First-principles data

Be₄TeSe₃ in Amm2 / DD-r2SCANH / calculated VBM–CBM gap: 3.6 eV
TiSnS₄ in P3m1, -1% biaxial strain in the (0001) plane / HSE06+D3(BJ) / calculated VBM–CBM gap: 1.1 eV
SnHfSi₂O₇ in C2 / HSE06 / calculated VBM–CBM gap: 4.2 eV
Cu2CoIrS4 in Pm / r2SCANh (remark: doubtful) / calculated VBM–CBM gap: 1.5 eV
boron nitride in Fmm2, +4.5% shear strain between [100] and [010] / r2SCAN+rVV10 / calculated VBM–CBM gap: 3.9 eV [measured: unstrained BN (phase not stated): band gap = 5.9 eV (298 K)]
AuNiO₂ in P6₃/mmc / HSE06 / calculated VBM–CBM gap: 0.0 eV
Ca₂AuCuP₂ in P6̄m2, -0.5% biaxial strain in the (10-10) plane / GGA-PBEsol / calculated VBM–CBM gap: 0.0 eV
GeSn₂ in P3m1 / r²SCAN / calculated VBM–CBM gap: 0.0 eV
NiAs-type BaO in P63/mmc, -2.4% uniaxial strain along [1-100] / WC / calculated VBM–CBM gap: 2.4 eV [measured: unstrained BaO (Fm-3m): band gap = 4.2 eV (single crystal)]
NbMoRuPt in Ama2 / HSEsol+SOC / calculated VBM–CBM gap: 0.0 eV
Sr in Im-3m / BLYP / calculated VBM–CBM gap: 0.0 eV [measured: Sr (Fm-3m): band gap = 0 eV (a metal, no gap)]
InAlPAs in Pmm2, -2.4% biaxial strain in the (010) plane / LDA / calculated VBM–CBM gap: 0.9 eV
TiCu3 in I4/mmm, on the lattice of TiAl3 / PBEsol+SOC / calculated VBM–CBM gap: 0.0 eV
AlN in P63/mmc / HSE06 / calculated VBM–CBM gap: 6.3 eV [measured: AlN (phase not stated): band gap = 6.09 eV (10 K, strain-free)]
Ca₃BAsO₃ in P6₃/mmc / HSE06 / calculated VBM–CBM gap: 3.1 eV
AlGaPSb in Cc / DD-RSH-CAM / calculated VBM–CBM gap: 1.7 eV
RhPtZnCd in Pmmm, on the lattice of RhPtZnIn / HSE06 / calculated VBM–CBM gap: 0.0 eV
Hf₄TiS₆Se₄ in P3m1, -0.5% uniaxial strain along [1-100] / HSE06+D3(BJ) / calculated VBM–CBM gap: 0.8 eV
InAl₅As₃Sb₃ in P3m1, -1.5% biaxial strain in the (11-20) plane / sX-LDA / calculated VBM–CBM gap: 0.6 eV
Ag₂Ga₂SSe₃ in C2 / r2SCAN+rVV10 / calculated VBM–CBM gap: 1.2 eV
NbRu₄Mo in P6̄m2 / HSE06 / calculated VBM–CBM gap: 0.0 eV
Cu2HgSiSeS2Te in Cm, -1.5% uniaxial strain along [100], other dimensions held / TPSSh / calculated VBM–CBM gap: 1.0 eV
SiSn in P6̄m2, +2% biaxial strain in the (0001) plane, other dimensions held / M06-SX / calculated VBM–CBM gap: 0.4 eV
scandium bromide in Pm3̄m / HSE06 / calculated VBM–CBM gap: 3.0 eV [measured: ScBr3 (R-3): optical gap = 3.5 eV (p to d band edge, approximate, optical absorption)]
Cd5SSe4 in I-4 / GGA-PBEsol / calculated VBM–CBM gap: 0.6 eV
ZrIn2Ga in I4/mmm / TPSS / calculated VBM–CBM gap: 0.0 eV
CsVN₂ in Fd3̄m / N12-SX / calculated VBM–CBM gap: 1.3 eV
La₂ScAlO₆ in R3̄ / optB86b-vdW / calculated VBM–CBM gap: 4.3 eV
BaLu₂ZnSe₅ in I4/mcm / GGA-PBEsol / calculated VBM–CBM gap: 0.4 eV
Ba2SH2 in P-3m1, at 3 GPa / DD-r2SCANH / calculated VBM–CBM gap: 3.9 eV
Al₄NSb₃ in I4̄2m, +4.5% uniaxial strain along [110] / HSE03+SOC / calculated VBM–CBM gap: 0.2 eV
Ba₃GeO in Imma / HSE06 / calculated VBM–CBM gap: 0.3 eV [measured: Ba3GeO (Pnma): optical gap = 0.58 eV (at an unstated temperature, by diffuse reflectance, on a polycrystal)]